Simulation summary

| Compound | Space group | System | expt. | Functional | Remark | Result |
|---|---|---|---|---|---|---|
| Br1 Cr1 S1 | Pmmn | - | band gap 1.54 eV (FeOCl-type layered, scanning tunnelling spectroscopy) | r2SCAN meta-GGA | - | calculated band gap 0.84 eV |
| Bi2 S3 Sb2 Te3 | Cm | neutral S-site vacancy (site 1 of 3), 30-atom supercell, referenced to the pure elements | - | r2SCAN+D3(BJ) | - | formation energy 2.07 eV |
| inverse Heusler Mn2CoSi | F-43m | neutral Co vacancy, 32-atom cell | - | LAK | doubtful: the average over energy may be far from the value at the Fermi level itself, and can even change the other way | spin polarisation near the Fermi level -48.66 % |
| (001) body-centered cubic Nb surface | - | 4.9 Å slab | work function 4.02 eV (bcc, single crystal, (001) face) | GGA-PBEsol | - | work function 3.74 eV |
| Si8 Ta1 Ti2 V1 | C222 | - | - | WC | doubtful: it includes the strain energy of another functional's geometry | energy of mixing from TiVSi4 and TiTaSi4 in the F222 structure 1.576 meV/atom |
| (001) S2 Sn1 surface | Fd-3m | 7.9 Å slab | bulk S2 Sn1 (CdI2 type, P-3m1): smallest direct gap 2.88 eV (single crystal, forbidden direct transitions, optical absorption) | GGA-PBE | - | calculated smallest direct gap 0.945 eV |
| (010) Ag1 Co2 Cu1 surface | Cm | 7.7 Å slab | - | vdW-DF-cx | - | density of states within about 0.2 eV of the Fermi level 1.003 states/eV per atom; spin polarisation near the Fermi level -69.97 %; largest spin moment on one atom 1.773 μB |
| tetragonal SrTiO$_3$ | - | - | SrTiO3 (Pm-3m): Young's modulus 267 GPa; SrTiO3 (perovskite, Pm-3m): shear modulus 117 GPa (isotropic aggregate) | GGA-PBEsol | - | shear modulus (Hill average) 79.26 GPa; Young's modulus (Hill average) 207.6 GPa; elastic constant C11 318.8 GPa; elastic constant C12 92.38 GPa; elastic constant C13 119.3 GPa; elastic constant C33 341.2 GPa |
| Ba2 O6 Sn1 Zr1 | P4/mmm | neutral Ba self-interstitial, 30-atom supercell, referenced to the pure elements | - | SCAN | doubtful: it includes the strain energy of another functional's geometry | formation energy 8.85 eV |
| O2 Si1 | I-4 | B-for-Si substitution, 1 in every 12 substituted | - | GGA-PBE | - | substitution energy 4.09 eV |
| (110) zinc-blende AlP surface | F-43m | 7.8 Å slab | bulk AlP (F-43m): band gap 2.45 eV (300 K, indirect) | WC | - | calculated band gap 1.36 eV |
| α-SnS | Pnma | - | band gap 1.1 eV (herzenbergite, indirect) | PBE0@PBE | - | calculated band gap 2.00 eV |
| β-Si3N4 | P63/m | (0001) surface, 7.3 Å film | Si3N4 (amorphous): electron affinity 2.1 eV | PBE0@PBE | - | electron affinity 2.98 eV |
| S2 Sc1 Tl1 | P6$_3$/mmc | Cd-for-Sc substitution, doped at 1 in 8, biaxially strained by +1% in the (0001) plane | - | MACE-MPA-0 (machine-learned potential) | - | substitution energy 4.11 eV |
| Ga5P2Sb3 | Imm2 | - | - | r2SCAN meta-GGA | - | hole mass (harmonic mean over directions) 0.111 m_e |
| I2 K1 Na1 | R-3m | neutral K antisite on the Na site, 28-atom supercell, referenced to the pure elements | - | SevenNet-l3i5+D3(BJ) (machine-learned potential) | - | formation energy -0.40 eV |
| Al1 Ti1 | P-6m2 | - | - | r2SCAN meta-GGA | - | density of states within about 0.2 eV of the Fermi level 1.143 states/eV per atom; mean Fermi velocity 3.198 10⁵ m/s |
| Sn4GeSi3 | R3m | Sb substituting for Si (next to 3 Ge and 1 Si), under +1% of biaxial strain in the (0001) plane, 1 in 12 | - | GGA-PBEsol | doubtful | density of states within about 0.4 eV of the Fermi level 0.228 states/eV per atom |
| B1 P1 | R3m | C-for-P substitution, 1 in every 25 substituted | - | PBE0 | - | net spin moment of the cell 1 μB; largest spin moment on one atom 0.038 μB |
| trigonal LiNbO$_3$ | - | - | smallest direct gap 4.3 eV (single crystal, 298 K, direct transition) | vdW-DF2 | - | calculated smallest direct gap 3.482 eV |
| La2 O8 Sb1 Ta1 | Cm | - | - | GGA-PBEsol | - | volume 13.5 Å³ per atom |
| (001) Ga1 S8 V4 surface | F-43m | 4.9 Å slab | - | r2SCAN meta-GGA | - | magnetic moment 0.38 μB per atom |
| Sb2 Se2 Te1 | R3m | nanosheet, thickness of 2 layers | - | rev-vdW-DF2 | doubtful | ionization energy 5.67 eV |
| (10-10) α-NiS surface | - | 9.0 Å slab | - | GGA-PBE | - | surface energy 0.44 J/m² |
| B2 ZnAu | - | neutral Zn-site vacancy, periodic cell with 32 atoms | - | GGA-PBEsol | - | density of states within about 0.4 eV of the Fermi level 0.247 states/eV per atom |
| Ga2 S1 Se1 | R3m | nanosheet, 1L nanosheet | - | HSE06@PBE | doubtful | ionization energy 6.72 eV |
| Cr1 Mo2 N4 W1 | P-3m1 | neutral Mo antisite on the Cr site, 32-atom supercell, referenced to the pure elements | - | r2SCAN meta-GGA | doubtful: it includes the strain energy of another functional's geometry | formation energy 0.20 eV |
| (010) Ge2 Hf1 Ti1 surface | Amm2 | 5.7 Å slab | - | vdW-DF2 | - | calculated band gap 0.00 eV |
| Ti2SiGe | Pmn21 | - | - | rSCAN | doubtful: it includes the strain energy of another functional's geometry | formation energy -0.71 eV per atom |
| Mo1 Nb1 S6 W1 | P1 | - | - | PBE+D3(BJ) | - | energy of mixing from NbW2S6 and NbMo2S6 in the Cm structure -0.866 meV/atom |
| (001) Ge6 Si1 surface | C2/m | 9.2 Å thick hydrogen-passivated film | - | DFT-LDA | - | electron affinity 3.42 eV |
| B1 HfN | - | W-for-Hf substitution, 12.5% W substitution | - | GGA-PBE | - | lattice constant a 4.510 Å; mean distance from the doped site to its 6 nearest neighbours 2.284 Å; change in volume per atom -1.581 % |